First-principles data

crystal, symmetry, case, method, remark, result, experiment
hexagonal KICl2, P63/mmc, -, HSE06+BSE, -, binding energy of the lowest direct exciton 2.486 eV, -
trigonal TeP2O6F2, P-3, +1% biaxial strain parallel to (0001), HSE06+BSE, -, binding energy of the lowest direct exciton 0.855 eV; energy of the lowest bright exciton 4.195 eV; refractive index at 589 nm with excitons 1.914, -
NaHgBiF6, P3, -, G0W0+BSE, -, binding energy of the lowest direct exciton 1.555 eV; energy of the lowest bright exciton 5.545 eV; refractive index at 589 nm with excitons 1.745, -
SrTiP2O8, C2/m, -, HSE06+BSE, -, binding energy of the lowest direct exciton 1.169 eV; energy of the lowest bright exciton 3.394 eV; refractive index at 589 nm with excitons 1.975, -
LiHgBiF6, P3, +1% uniaxial strain along [0001], HSE06+BSE, -, binding energy of the lowest direct exciton 1.222 eV; energy of the lowest bright exciton 4.451 eV; refractive index at 589 nm with excitons 1.928, -
LiSc2TaO6, R3, "+2.25% biaxial strain in the (0001) plane, other dimensions held", G0W0+BSE, -, binding energy of the lowest direct exciton 1.140 eV; energy of the lowest bright exciton 5.138 eV; refractive index at 589 nm with excitons 2.111, -
tetragonal Lu2WO6, I-42m, -, HSE06+BSE, doubtful, binding energy of the lowest direct exciton 1.478 eV; energy of the lowest bright exciton 4.715 eV; refractive index at 589 nm with excitons 2.013, -
Ruddlesden-Popper Sr2TiO4, -, -, HSE06+BSE, -, binding energy of the lowest direct exciton 0.511 eV; energy of the lowest bright exciton 3.160 eV; refractive index at 589 nm with excitons 2.246, -
orthorhombic tridymite (SiO2), C2221, -0.5% biaxial strain parallel to (001), HSE06+BSE, -, binding energy of the lowest direct exciton 1.358 eV; refractive index at 589 nm with excitons 1.543, "unstrained SiO2 (amorphous): refractive index 1.458 (fibre core); unstrained SiO2 (α-quartz, P3121): exciton binding energy 0.6 eV (single crystal, approximate, absorption edge minus first exciton peak)"
tetragonal SnCl4, I-42m, -, HSE06+BSE, -, binding energy of the lowest direct exciton 2.226 eV; energy of the lowest bright exciton 3.327 eV; refractive index at 589 nm with excitons 1.778, -
monoclinic ScTaO4, P2/c, lattice fixed to that of ScBiO4, HSE06+BSE, -, binding energy of the lowest direct exciton 0.596 eV; energy of the lowest bright exciton 4.967 eV; refractive index at 589 nm with excitons 2.268, -
LaZrNO2, I212121, -, HSE06+BSE, doubtful, binding energy of the lowest direct exciton 0.336 eV; energy of the lowest bright exciton 3.175 eV; refractive index at 589 nm with excitons 2.546, -
beta-Si3N4, P63/m, at 3 GPa, HSE06+BSE, -, binding energy of the lowest direct exciton 0.432 eV; refractive index at 589 nm with excitons 2.048, "Si3N4 (β, P63/m): refractive index 2.05 (at 589 nm, least principal value, depends strongly on additives or impurities); Si3N4 (γ (spinel type), Fd-3m) at ambient pressure: exciton binding energy 0.6 eV"
MgMoO4, C2/c, -, HSE06+BSE, -, binding energy of the lowest direct exciton 1.205 eV; energy of the lowest bright exciton 3.203 eV; refractive index at 589 nm with excitons 2.233, "MgMoO4 (C2/m): refractive index 1.84 (powder, at 589 nm, greatest principal value, grain immersion in white light)"
Ca3Sc2O6, I4/mmm, at 6 GPa, G0W0+BSE, -, binding energy of the lowest direct exciton 0.724 eV; refractive index at 589 nm with excitons 1.964, -
BaNb2O6, C2/m, -1.6% uniaxial strain along [001], G0W0+BSE, -, binding energy of the lowest direct exciton 0.984 eV; refractive index at 589 nm with excitons 2.055, -
K2TlPO4, I-42m, -, HSE06+BSE, -, binding energy of the lowest direct exciton 1.217 eV; energy of the lowest bright exciton 3.572 eV; refractive index at 589 nm with excitons 1.951, -
t-HfO2, -, [001]–[110] shear strain: +3.6%, HSE06+BSE, -, binding energy of the lowest direct exciton 0.408 eV; refractive index at 589 nm with excitons 2.247, unstrained HfO2 (phase not stated): refractive index 1.95 (infrared)
rhombohedral Ag3TiF7, R3m, -, HSE06+BSE, -, binding energy of the lowest direct exciton 1.106 eV; energy of the lowest bright exciton 2.417 eV, -
Mg5ZnO6, P-6m2, -, HSE06+BSE, -, binding energy of the lowest direct exciton 0.606 eV; energy of the lowest bright exciton 4.020 eV; refractive index at 589 nm with excitons 1.821, -
monoclinic CsHBrI, Pm, -, HSE06+BSE, -, binding energy of the lowest direct exciton 1.081 eV; energy of the lowest bright exciton 3.775 eV; refractive index at 589 nm with excitons 1.956, -
trigonal TiGe2O6, P-31m, -, HSE06+BSE, -, binding energy of the lowest direct exciton 0.720 eV; energy of the lowest bright exciton 3.515 eV; refractive index at 589 nm with excitons 2.321, -
trigonal SrSnF6, P312, -, HSE06+BSE, -, binding energy of the lowest direct exciton 2.935 eV; energy of the lowest bright exciton 5.524 eV; refractive index at 589 nm with excitons 1.493, -
hexagonal BN, P-6m2, external pressure of 1.5 GPa, HSE06+BSE, -, binding energy of the lowest direct exciton 0.582 eV; energy of the lowest bright exciton 5.137 eV; refractive index at 589 nm with excitons 2.210, "BN (cubic, F-43m) at ambient pressure: refractive index 2.12; BN (hBN, P63/mmc) at ambient pressure: exciton binding energy 149 meV (single crystal, optical absorption and cathodoluminescence)"
m-LaNbO4, -, -, HSE06+BSE, doubtful, binding energy of the lowest direct exciton 0.750 eV; refractive index at 589 nm with excitons 2.198, "refractive index 2.2 (at 589 nm, greatest principal value)"
2H-SnS2, P-3m1, [11-20]–[1-100] shear strain: +1.5%, HSE06+BSE, -, binding energy of the lowest direct exciton 0.317 eV, -
montroydite (HgO), Pnma, "+2% biaxial strain in the (001) plane, other dimensions held", G0W0+BSE, -, binding energy of the lowest direct exciton 0.580 eV, -
orthorhombic Ca2MgO3, Immm, external pressure of 4.5 GPa, HSE06+BSE, -, binding energy of the lowest direct exciton 0.566 eV; energy of the lowest bright exciton 5.694 eV; refractive index at 589 nm with excitons 1.962, -
NaLiCdTiO4, I-4, +3% biaxial strain in the (001) plane, HSE06+BSE, -, binding energy of the lowest direct exciton 0.779 eV; energy of the lowest bright exciton 4.460 eV; refractive index at 589 nm with excitons 2.001, -
ilmenite-type ZnTiO3, -, -, HSE06+BSE, -, binding energy of the lowest direct exciton 0.425 eV; energy of the lowest bright exciton 4.371 eV; refractive index at 589 nm with excitons 2.418, -
scheelite-type CaWO4, -, -, HSE06+BSE, -, binding energy of the lowest direct exciton 1.476 eV; energy of the lowest bright exciton 4.681 eV; refractive index at 589 nm with excitons 2.030, "refractive index 1.92 (scheelite, at 589 nm, mean index)"
monoclinic CaNb2O6, C2/m, lattice fixed to that of CaV2O6, G0W0+BSE, -, binding energy of the lowest direct exciton 1.630 eV; energy of the lowest bright exciton 5.159 eV; refractive index at 589 nm with excitons 1.931, "unstrained CaNb2O6 (fersmite, Pbcn): refractive index 2.18 (single crystal, greatest principal value)"